First-principles data

At the r2SCAN+D3(BJ)+SOC level, Sc₃B₅N₈ [P3m1] (same cell size and shape as Al₃B₅N₈) shows a calculated energy gap of 0.0 eV.
According to PET-OMat-S (machine-learned potential), Nb₂CN [R-3m] (ε_biax = +2% in the (10-10) plane) has an elastic strain energy of 14.02 meV per atom and a mean in-plane normal stress in the tension-positive convention of 9.522 GPa.
At the HSE06@PBE level, an ultrathin sheet of ordered W₀.₂₅Mo₀.₇₅O₃ (strained -2% along both in-plane axes) shows a calculated energy gap of 2.8 eV.
At the BLYP level, Fe9Pt2Pd [P4/mmm] (+4.5% biaxial strain in the (100) plane) shows a total magnetic moment per atom of 2.2 Bohr magnetons per atom.
At the mBJ level, MgZnGe2O6 [R3] shows a calculated energy gap of 4.9 eV.
At the CHGNet 0.3.0 (machine-learned potential) level, an ultrathin sheet of ordered MoS₀.₅Se₁.₅ shows an average in-plane Young's modulus of the sheet of 84.51 N/m.
According to r2SCAN meta-GGA, GdTiGe [I4/mmm] (-3% biaxial strain in the (001) plane) has a mean density of states in a window of roughly ±0.2 eV centred on EF of 0.352 states/eV per atom, a spin polarisation of the electronic states near the Fermi level of 20.16 % and a largest atomic spin magnetic moment of 7.047 Bohr magnetons.
At the DFT (PBEsol) level, ordered Zr₀.₅Ti₀.₅Se₂ [P-4m2] (pressure: 0.5 GPa) shows a V/N of 22 A^3/atom. When Zr0.5Ti0.5Se2 (P2/m) at ambient pressure is measured, the volume is 23.13 Å³/atom (diffraction).
At the HSE06@PBE level, wurtzite AlSb shows a calculated energy gap of 1.6 eV. In the lab, AlSb (F-43m) shows a band gap of 1.62 eV (300 K).
According to DFT-LDA, an ultrathin sheet of WS₂ (strained +3% along both in-plane axes) has an electron affinity (EA) of 4.5 eV.
At the PBE+U level, EuCdGeSe₄ [Ama2] shows a V/N of 29 A^3/atom.
At the LAK level, HfTaN₂ [P4/mmm] (remark: doubtful: it includes the strain energy of another functional's geometry) shows an E_form of -1.3 eV atom⁻¹.
According to DFT (PBE), TiW₂MoSi₈ [Cmmm] (remark: doubtful: it includes the strain energy of another functional's geometry) has an E_form of -0.4 eV atom⁻¹.
At the PBE+D3(BJ) level, InVTe₄ [P2/m] (ε_biax = +2.25% in the (001) plane) shows a longest Te–neighbour distance in the first coordination sphere of 2.962 Å and a strain component in the direction normal to (001) of -1.626 %.
At the DFT-LDA level, ordered Sn₀.₁₂₅Si₀.₈₇₅ [P-43m] (ε_biax = -1% in the (001) plane) shows an elastic strain energy of 2.039 meV per atom and a mean in-plane normal stress in the tension-positive convention of -1.544 GPa.
According to MACE-MPA-0 (machine-learned potential), Co₂Si₅ [P4/mmm] has a V/N of 13 A^3/atom.
According to MACE-MPA-0 (machine-learned potential), Ba₂TiPbO₆ [P4/mmm] (pressure: 4 GPa) has a V/N of 14 A^3/atom.
According to DFT-LDA, Mn₂P₂O₇ [C2/m] (initialized in the C2/m phase) has a largest atomic spin magnetic moment of 4.055 Bohr magnetons.
At the r2SCAN meta-GGA level, HfGe2Si3N8 [C2] (-3% biaxial strain in the (001) plane) (remark: doubtful) shows a hole conductivity effective mass (directional harmonic mean) of 1.398 m_e and an elastic strain energy of 27.50 meV per atom.
According to MACE-MPA-0 (machine-learned potential), BaSc₂HfO₆ [P4/mmm] (remark: without LO-TO splitting) has a maximum zone-center phonon frequency (no LO-TO splitting) of 848 cm-1.
According to HSE06@PBE, Li₂GaAlO₄ [C2/m] (ε_biax = +2% in the (001) plane) has a calculated direct band gap of 6.264 eV.
At the PET-MAD-S 1.6 (machine-learned potential) level, ordered Sc₀.₅In₀.₅N [P4/mmm] shows a C44 of 134.3 GPa.
According to DFT (PBEsol), ordered Sn₀.₂₅Si₀.₇₅O₂ [P2/m] has a hole conductivity effective mass (directional harmonic mean) of 1.420 m_e.
According to DFT (PBE), ordered In₀.₅Ga₀.₅Te [I222] (ε_biax = +2% in the (010) plane) has an elastic strain energy of 2.920 meV per atom and a mean in-plane normal stress in the tension-positive convention of 0.760 GPa.